Task: estimate the PBEsol+DMFT at 600 K, paramagnetic result for BaCo3NiO8 (R-3m) (double counting: following, kelvin: 600).
Answer: Eg (DMFT, paramagnetic) 0.0 eV, largest long-time local moment (z component, paramagnetic DMFT) 1.6 μ_B and maximum instantaneous local moment along a single axis (DMFT) 1.74 μ_B

Q: What does PBEsol+DMFT at 600 K, paramagnetic give for manganese fluorosilicate (R-3) (double counting: following, kelvin: 600)?
A: The Eg (DMFT, paramagnetic) is 7.5 eV, the largest long-time local moment (z component, paramagnetic DMFT) is 4.9 μ_B and the maximum instantaneous local moment along a single axis (DMFT) is 4.94 μ_B.

Q: What does PBEsol+DMFT at 600 K, paramagnetic give for MnO3Tc (R-3) (double counting: following, kelvin: 600)?
A: The Eg (DMFT, paramagnetic) is 1.8 eV, the largest long-time local moment (z component, paramagnetic DMFT) is 4.8 μ_B and the maximum instantaneous local moment along a single axis (DMFT) is 4.82 μ_B.

Q: What does PBEsol+DMFT at 600 K, paramagnetic give for SFMO (I4/m) (double counting: following, kelvin: 600)?
A: The Eg (DMFT, paramagnetic) is 0.0 eV, the largest long-time local moment (z component, paramagnetic DMFT) is 4.7 μ_B and the maximum instantaneous local moment along a single axis (DMFT) is 4.72 μ_B.
Measurements on Sr2FeMoO6 (tetragonal double perovskite, I4/m) find a band gap of 0 eV (metallic, no gap).

Q: What does PBEsol+DMFT at 600 K, paramagnetic give for Fe5O14Ti3 (Cm) (double counting: following, kelvin: 600)?
A: The Eg (DMFT, paramagnetic) is 0.5 eV, the largest long-time local moment (z component, paramagnetic DMFT) is 4.7 μ_B and the maximum instantaneous local moment along a single axis (DMFT) is 4.71 μ_B.

Q: What does PBEsol+DMFT at 600 K, paramagnetic give for CrLi2O3 (C2/c) (double counting: following, kelvin: 600)?
A: The Eg (DMFT, paramagnetic) is 1.2 eV, the largest long-time local moment (z component, paramagnetic DMFT) is 1.9 μ_B and the maximum instantaneous local moment along a single axis (DMFT) is 2.31 μ_B.

Q: What does PBEsol+DMFT at 600 K, paramagnetic give for CaFe3O5 (Cmcm) (double counting: following, kelvin: 600) (remark: probably too wide)?
A: The Eg (DMFT, paramagnetic) is 3.8 eV.

Task: estimate the PBEsol+DMFT at 600 K, paramagnetic result for CoLa2O6Tc (P2_1/c) (double counting: following, kelvin: 600).
Answer: Eg (DMFT, paramagnetic) 1.4 eV, largest long-time local moment (z component, paramagnetic DMFT) 2.8 μ_B and maximum instantaneous local moment along a single axis (DMFT) 2.87 μ_B

Task: estimate the PBEsol+DMFT at 600 K, paramagnetic result for MgMnO2 (P4/mmm) (double counting: following, kelvin: 600).
Answer: Eg (DMFT, paramagnetic) 3.0 eV, largest long-time local moment (z component, paramagnetic DMFT) 4.8 μ_B and maximum instantaneous local moment along a single axis (DMFT) 4.84 μ_B

Task: estimate the PBEsol+DMFT at 600 K, paramagnetic result for manganese(III) oxide (C2/c) (double counting: following, kelvin: 600).
Answer: Eg (DMFT, paramagnetic) 1.3 eV, largest long-time local moment (z component, paramagnetic DMFT) 3.9 μ_B and maximum instantaneous local moment along a single axis (DMFT) 3.97 μ_B
Measurements on Mn2O3 (ζ, perovskite, P-1) find a band gap of 0.45 eV (direct).

Q: What does PBEsol+DMFT at 600 K, paramagnetic give for Br5ClV2 (Fdd2) (double counting: following, kelvin: 600)?
A: The Eg (DMFT, paramagnetic) is 0.3 eV, the largest long-time local moment (z component, paramagnetic DMFT) is 2.1 μ_B and the maximum instantaneous local moment along a single axis (DMFT) is 2.31 μ_B.

Q: What does PBEsol+DMFT at 600 K, paramagnetic give for mercury chromite (Fd-3m) (double counting: following, kelvin: 600)?
A: The Eg (DMFT, paramagnetic) is 1.8 eV, the largest long-time local moment (z component, paramagnetic DMFT) is 2.9 μ_B and the maximum instantaneous local moment along a single axis (DMFT) is 3.07 μ_B.

Q: What does PBEsol+DMFT at 600 K, paramagnetic give for Ca3Cl2Fe2O5 (I4/mmm) (double counting: following, kelvin: 600)?
A: The Eg (DMFT, paramagnetic) is 1.7 eV, the largest long-time local moment (z component, paramagnetic DMFT) is 4.6 μ_B and the maximum instantaneous local moment along a single axis (DMFT) is 4.64 μ_B.
Experiment gives Ca3Cl2Fe2O5 (I4/mmm) an optical gap of 2.08 eV (from a direct-gap Tauc fit, at an unstated temperature, by optical absorption).

Q: What does PBEsol+DMFT at 600 K, paramagnetic give for TiOCl (Pmmn) (double counting: following, kelvin: 600)?
A: The Eg (DMFT, paramagnetic) is 0.7 eV, the largest long-time local moment (z component, paramagnetic DMFT) is 1.0 μ_B and the maximum instantaneous local moment along a single axis (DMFT) is 1.35 μ_B.
Experiment gives TiOCl (orthorhombic FeOCl type, Pmmn) a band gap of 2.0 eV (optical spectroscopy).

Q: What does PBEsol+DMFT at 600 K, paramagnetic give for CrLiMnO3 (C2) (double counting: following, kelvin: 600)?
A: The Eg (DMFT, paramagnetic) is 3.1 eV, the largest long-time local moment (z component, paramagnetic DMFT) is 4.8 μ_B and the maximum instantaneous local moment along a single axis (DMFT) is 4.83 μ_B.

Q: What does PBEsol+DMFT at 600 K, paramagnetic give for Mn6O9Y2 (C2/m) (double counting: following, kelvin: 600)?
A: The Eg (DMFT, paramagnetic) is 3.4 eV, the largest long-time local moment (z component, paramagnetic DMFT) is 4.8 μ_B and the maximum instantaneous local moment along a single axis (DMFT) is 4.86 μ_B.

Q: What does PBEsol+DMFT at 600 K, paramagnetic give for Cl5MnRb2 (Cmcm) (double counting: following, kelvin: 600)?
A: The Eg (DMFT, paramagnetic) is 1.4 eV, the largest long-time local moment (z component, paramagnetic DMFT) is 4.0 μ_B and the maximum instantaneous local moment along a single axis (DMFT) is 4.11 μ_B.

Q: What does PBEsol+DMFT at 600 K, paramagnetic give for iron dioxide (I-42d) (double counting: following, kelvin: 600)?
A: The Eg (DMFT, paramagnetic) is 0.0 eV, the largest long-time local moment (z component, paramagnetic DMFT) is 3.6 μ_B and the maximum instantaneous local moment along a single axis (DMFT) is 3.79 μ_B.

Task: estimate the PBEsol+DMFT at 600 K, paramagnetic result for cobalt metaborate (I-4) (kelvin: 600).
Answer: Eg (DMFT, paramagnetic) 5.9 eV, largest long-time local moment (z component, paramagnetic DMFT) 2.9 μ_B and maximum instantaneous local moment along a single axis (DMFT) 2.90 μ_B

Task: estimate the PBEsol+DMFT at 600 K, paramagnetic result for CaMnO2 (P4_2/mmc) (double counting: following, kelvin: 600).
Answer: Eg (DMFT, paramagnetic) 4.2 eV, largest long-time local moment (z component, paramagnetic DMFT) 4.9 μ_B and maximum instantaneous local moment along a single axis (DMFT) 4.87 μ_B